DFT results

KSnS2 (R-3m), ε_[0001] = +2%, uniaxial; DFT (PBE); density of states within about 0.2 eV of the Fermi energy: 0.734 states/eV per atom; average electron speed at the Fermi level: 2.488 10⁵ m/s; elastic strain energy: 1.615 meV atom⁻¹; uniaxial stress (+ tensile, − compressive): 1.005 GPa
Al5InSb6 (P31m); r2SCAN meta-GGA; volume: 30.3 A^3/atom
RbPb2PBr2 (P-6m2), (0001) in-plane biaxial strain of +2%, no out-of-plane cell relaxation; DFT (PBE); elastic strain energy: 4.578 meV atom⁻¹; avg. in-plane stress (+ = tension): 1.088 GPa
GaAlO3 (Pm-3m), constrained to the ScAlO3 lattice; DFT-LDA; density of states within about 0.2 eV of the Fermi energy: 0.384 states/eV per atom
Li2CoO2F (P-3m1); r2SCAN meta-GGA; largest on-site spin moment: 0.000 Bohr magnetons
PdCoSi4 (P4/mmm), (001) in-plane biaxial strain of +2.25%; DFT (PBEsol); unit-cell edge length a: 3.871 Å; c: 5.671 Å; calculated density: 5.426 g/cm3; average distance from each atom to its closest neighbor: 2.352 Å; shortest bond length from Co to its first coordination sphere: 2.328 Å; first-shell Co bond distance (max.): 2.328 Å
NbW2MoSe8 (Pmm2); rev-vdW-DF2; enthalpy of formation: -0.66 eV/atom
thortveitite-type Cd2As2O7; PBE0; calculated energy gap: 4.18 eV
Co4NiSi10 (C2/m), -3.6% uniaxial strain along [010]; PET-OMat-S (machine-learned potential); volume: 12.7 A^3/atom
Sr2PdO3 (Immm), ε_[001] = -1%, uniaxial; r2SCAN meta-GGA (remark: without LO-TO splitting); maximum zone-center phonon frequency (no LO-TO splitting): 622 cm-1
TiMoSe4 (P-6m2), ε_[0001] = -1%, uniaxial; DFT-LDA (remark: doubtful); density of states within about 0.2 eV of the Fermi energy: 0.238 states/eV per atom
Ca3MnRhO6 (C2/c); PBE+U; magnetic moment: 0.00 μB per atom
Pd (Cmcm); WC; density of states within about 0.2 eV of the Fermi energy: 1.693 states/eV per atom; average electron speed at the Fermi level: 3.111 10⁵ m/s
Cd (I4/mmm); DFT (PBE); density of states within about 0.2 eV of the Fermi energy: 0.321 states/eV per atom; average electron speed at the Fermi level: 13.80 10⁵ m/s
NiSe, sheet, +2% biaxial strain in its plane; r2SCAN meta-GGA; density of states within about 0.2 eV of the Fermi energy: 1.096 states/eV per atom
GaTe, sheet; PBE+D3(BJ); harmonic average of the effective mass of holes over crystal directions: 2.079 m0; in-plane ⟨Y_2D⟩: 57.48 N/m
Al3BN4 (P-43m), +3.6% biaxial strain in the (001) plane, other dimensions held; DFT (PBE); calculated minimum direct energy gap: 3.128 eV
SnCdSeTe, sheet, on the lattice of SnGeSeTe; DFT-LDA (remark: doubtful); work function φ: 4.90 eV
Pt2Al3 (P-3m1); DFT (PBEsol); volume: 15.9 A^3/atom
SnSi3Ge4 (P1), Cm order with 42% unlike pairs; HSE06 hybrid DFT; calculated energy gap: 0.59 eV
ZrSi3O8 (C222); SevenNet-l3i5+D3(BJ) (machine-learned potential); enthalpy of formation: -2.66 eV/atom
MgZnO2 (R-3m); PBE0@PBE; calculated minimum direct energy gap: 5.250 eV [expt.: MgZnO2 (alloy, P63mc): band gap 4.5 eV (film)]
fcc Ir; DFT-LDA; calculated density: 23.20 g/cm3; unit-cell edge length a: 3.803 Å [expt.: density 22.42 g/cm³ (fcc, 293 K), a = 3.839 Å (fcc, synthetic)]
TaMoS2Se2 (P3m1), under 1.5 GPa pressure; vdW-DF-C09; calculated energy gap: 0.00 eV
Al2B2N3P (Cm); RPBE (remark: doubtful); harmonic average of the effective mass of holes over crystal directions: 0.463 m0
Ag2Cl (P-3m1); revPBE+D3(BJ); total density of states (TDOS) at E_F: 0.159 states/eV per atom; average electron speed at the Fermi level: 9.246 10⁵ m/s; polycrystalline shear modulus in the Voigt-Reuss-Hill approximation: 19.51 GPa; polycrystalline Young's modulus (Hill): 53.47 GPa; elastic constant C11: 85.00 GPa; elastic constant C12: 42.64 GPa
TiMoS4 (P-6m2); r2SCAN+D3(BJ); volume: 18.4 A^3/atom
Co6PtNi (P-6m2), ε_[0001] = -0.8%, uniaxial; DFT (PBEsol); density of states within about 0.2 eV of the Fermi energy: 0.693 states/eV per atom; spin polarization around the Fermi energy: -52.48 %; largest on-site spin moment: 1.683 Bohr magnetons; elastic strain energy: 0.908 meV atom⁻¹; uniaxial stress (+ tensile, − compressive): -3.132 GPa
InS, sheet, in-plane ε_xx = ε_yy = +3%; DFT (PBE); E_vac − E_CBM: 4.99 eV
Ga6AlInP8 (Pm), +1.6% uniaxial strain along [010]; GFN1-xTB (tight binding); elastic strain energy: 1.650 meV atom⁻¹; uniaxial stress (+ tensile, − compressive): 1.477 GPa
Co2Pd (Immm), +3% biaxial strain in the (001) plane; MEAM (force field); elastic strain energy: 27.94 meV atom⁻¹; avg. in-plane stress (+ = tension): 11.60 GPa
In6TeSSe4, sheet, uniaxially strained in-plane by +1.6%, normal to a shortest lattice vector; r2SCAN meta-GGA; unit-cell edge length a: 4.048 Å; lattice parameter b: 21.38 Å; average distance from each atom to its closest neighbor: 2.645 Å; geometric thickness (center to center of the outermost atoms): 5.581 Å; shortest bond length from S to its first coordination sphere: 2.544 Å; first-shell S bond distance (max.): 2.556 Å